First-principles data

Formula	Symmetry	System	Functional	Remark	Total magnetic moment per atom [μB per atom]	observed
BiVTe₄	P2/m	-3.6% equibiaxial strain in (001), other strain components zero	PBE	-	0.1	-
MgNiFe₄O₈	R3m	biaxial ε∥ = -2.4%, (0001) plane	LDA+U	not the ground state	1.6	MgNiFe4O8 (alloy, Fd-3m): saturation moment per atom = 0.2132 μB (nanostructure, 5 K, SQUID saturation magnetization)
V₂BiO₆	P4₂/mnm	-	PBE+U	-	0.1	-
ErReNi₄	F-43m	-	PBEsol	doubtful	0.2	-
CoCu	Pm-3m	-	WC	-	0.7	-
MoMn₂BiO₈	C2/m	-	r²SCAN	-	0.6	-
bcc Fe	Im-3m	uniaxial [001] strain of +1.2%	LDA	-	2.1	unstrained Fe (Im-3m): saturation moment per atom = 2.216 μB (extrapolated to 0 K)
Co₄Ni₃Cu	Pmmm	P = 2 GPa	AM05	-	1.0	-
RhCo₄Ni₂	R3m	biaxial ε∥ = +1.5%, (0001) plane	PBE	-	1.3	-
Ba2CoMoO6	Fm-3m	at 5 GPa	PBEsol+U	-	0.3	-
BeMn₂S₂Se	P3m1	in the unit cell of BeZn₂S₂Se	r²SCAN	-	1.7	-
NiF₂	R-3m	P = 3 GPa	LDA	-	0.7	-
ErCuNiSi₂	I-4m2	-	PBE	-	0.5	-
VNiP₂S₆	C2	-	rVV10	-	0.1	-
La₂ScTiO₆	Pm	in the unit cell of La₂LuScO₆	WC	-	0.1	-
Co2GeSi	P21/m	-	PBEsol	-	0.1	-
EuH₂	Fm-3m	-	PBE+SOC	-	2.3	-
Zr₂WVO₈	Cmmm	biaxial ε∥ = -0.5%, (001) plane	r²SCAN	-	0.2	-
GaFeO₃	R32	biaxial ε∥ = -1.2%, (11-20) plane	PBE	not the ground state	1.0	unstrained GaFeO3 (orthorhombic Pc2_1n, Pna21): saturation moment per atom = 0.09 μB (ceramic, 5 K, vibrating sample magnetometry)
C15 HfCo₂	-	uniaxial [001] strain of +2%	PBE	doubtful	0.4	-
Sr2NbRuO6	I4/m	-	PBEsol	-	0.1	-
Mn₂HgCd	Fm-3m	under uniaxial strain of +2.4% in the [111] direction, other dimensions fixed	LDA	-	0.0	-
rock-salt CrN	Fm-3m	-	PBEsol	not the ground state	0.9	-
Ba2Mn2Bi2O	P63/mmc	-	r²SCAN	not the ground state	1.4	-
β-H₂NiO₂	-	biaxial ε∥ = +1.5%, (0001) plane	rev-vdW-DF2	-	0.4	-
MnFe₂Ni₉	P4/mmm	biaxial ε∥ = -1.5%, (110) plane	PBE	-	1.2	-
MnCuP	P-62m	-	PBE	-	0.9	-
NiMn₂SnO₆	R3	biaxial ε∥ = +1.5%, (0001) plane	PBE	-	0.6	-
FeC₂N₂S₂	P-1	biaxial ε∥ = +0.8%, (001) plane	optB88-vdW	-	0.0	-
Co7Pd3	P3m1	-	PBE	-	1.3	-
CoPd₄C	P2₁/c	-	PBE	-	0.2	-
ReSSe	P-6m2	in the unit cell of WSSe	PBE	-	0.1	-